DFT results

At the DFT (r2SCAN) level, WAg5 in R32 shows an electron-phonon resistivity at 300 K of 95 μΩ cm.
At the rVV10 level, MoWS2Se2 in Cm shows a ΔHf of -0.7 eV per atom.
At the HSE06+D3 level, AlAsSiSe in P3m1 (uniaxial [11-20] strain of +2%, laterally clamped) shows a mean nearest-neighbour (NN) spacing of 2.409 Å, a shortest Al–neighbor distance in the first coordination shell of 2.423 Å and a longest Al bond length in the first coordination shell of 2.434 Å.
At the HSE12s level, CaF2 in Fm-3m (-0.75% uniaxial strain along [111]) shows a computed Eg of 10.0 eV. Measurements on unstrained CaF2 (Fm-3m) find a band gap of 12.1 eV.
At the r2SCAN+rVV10 level, cristobalite-type aluminum orthophosphate in I-4 (-1% equibiaxial strain in (001)) shows a computed lowest direct bandgap of 6.540 eV.
At the r2SCAN+D3(BJ) level, KRbAgRhF6 in F-43m shows a total (electronic + ionic) dielectric constant of 10.
According to r2SCAN+rVV10, ZnP2 in P-3m1 has a computed Eg of 0.0 eV. As measured, ZnP2 (P43212) has a band gap of 2.1 eV (single crystal, indirect gap).
At the BEEF-vdW level, Li3Ga3SSe5 in Cm (remark: doubtful: it includes the strain energy of another functional's geometry) shows a ΔHf of -0.7 eV per atom.
According to TM, Al3Ru2 in P-3m1 has a near-Fermi-level density of states (DOS, window half-width ≈ 0.2 eV) of 0.361 states/eV per atom.
At the DFT-PBEsol level, Ge4S5O3 in P1 shows a vt (polycrystal) of 2.234 km s⁻¹ and a θD^el of 267.7 K.
According to DFT (LDA), SrNiAuZn in R3m has a near-Fermi-level density of states (DOS, window half-width ≈ 0.2 eV) of 0.436 states/eV per atom and an average Fermi velocity of 5.488 10⁵ m/s.
According to DFT-PBEsol, Mg4NiRh in Cmmm has a θD^el of 355.9 K.
According to DFT (r2SCAN), Pt4Ag3 in I4/mmm has a ΔHf of 0.0 eV per atom.
At the DFT (r2SCAN) level, Be2Si2PSb3 in C2 shows a V/N of 22 Å3/atom.
According to DFT (r2SCAN), ordered Sr2Sb0.5As0.5 in Cmcm has a lattice constant a of 6.992 Å, a b-axis lattice constant of 17.34 Å, a lattice parameter c of 7.014 Å, a density of 4.274 g cm⁻³ and a mean nearest-neighbour (NN) spacing of 3.273 Å.
At the PBEsol+SOC level, Rb2Na2HgAs2 in R-3m (remark: without LO-TO splitting) shows a highest Γ-point phonon frequency of 241 cm^-1.
At the DFT (r2SCAN) level, RuPd2PtGe2 in P-4m2 shows a computed Eg of 0.0 eV.
At the SevenNet-l3i5 (machine-learned potential) level, V2W in C2/m (remark: without LO-TO splitting) shows a highest Γ-point phonon frequency of 258 cm^-1.
At the DFT-PBEsol level, SrCoCu2O4 in P4/mmm shows a lattice constant a of 5.455 Å, a lattice parameter c of 3.482 Å, a density of 5.413 g cm⁻³ and a mean nearest-neighbour (NN) spacing of 1.971 Å.
At the hybrid DFT (HSE06) level, Ca4Bi6O13 in Amm2 shows a V/N of 16 Å3/atom.
At the PET-MAD-S 1.6 (machine-learned potential) level, ordered AlAs0.2Sb0.8 in R3m (at 1.5 GPa) shows a direction-averaged lattice contribution to the thermal conductivity at room temperature of 29.18 W m⁻¹ K⁻¹, a κL (⊥ c, 300 K) of 31.67 W m⁻¹ K⁻¹ and an average lattice thermal conductivity of the isotopically pure crystal at room temperature of 29.64 W m⁻¹ K⁻¹.
According to PET-OMat-S (machine-learned potential), ZrNi4Ga in F-43m has a GH of 61.13 GPa, an E_Hill of 162.9 GPa, a single-crystal elastic constant C11 of 217.7 GPa, a single-crystal elastic constant C12 of 133.7 GPa, a single-crystal elastic constant C44 of 78.63 GPa and a ν_VRH of 0.332.
According to DFT-PBEsol, Zr6InGa2N3 in C2/m has a bulk modulus B0 of 149 GPa.
According to MS-PBEl, MgCd2S2Se in Imm2 has a ΔHf of -0.9 eV per atom.
According to DFT (r2SCAN), NbSiP in P4/nmm ([001], [110] shear strain component = +3%) has a lowest zone-center optical phonon frequency (negative if imaginary) of 123.2 cm^-1.
According to DFT (r2SCAN), Pd5Cd in Cmmm has a ΔHf of -0.2 eV per atom.
According to SevenNet-l3i5 (machine-learned potential), Rh2Ni3 in Immm (-1% equibiaxial strain in (100)) (remark: without LO-TO splitting) has a highest Γ-point phonon frequency of 246 cm^-1.
According to hybrid DFT (HSE06), anticotunnite lithia (under uniaxial strain of -1% in the [010] direction) has a computed Eg of 7.6 eV. When unstrained Li2O (Fm-3m) is measured, the optical gap is 6.6 eV (optical absorption).
At the TM level, VCo in Pm-3m shows a ΔHf of -0.1 eV per atom.
According to HSE06+D3(BJ), ZnSb2Se in R3m (in the ZnSb2Te lattice) has a computed lowest direct bandgap of 0.180 eV.
According to DFT-PBEsol, ScInAlN3 in P3m1 (-1% equibiaxial strain in (0001)) has an energy relative to the unstrained structure of 3.443 meV per atom and an average in-plane stress (tensile positive) of -5.151 GPa.
At the hybrid DFT (HSE06) level, K5CuSbAs in R3m shows a lowest zone-center optical phonon frequency (negative if imaginary) of 41.76 cm^-1.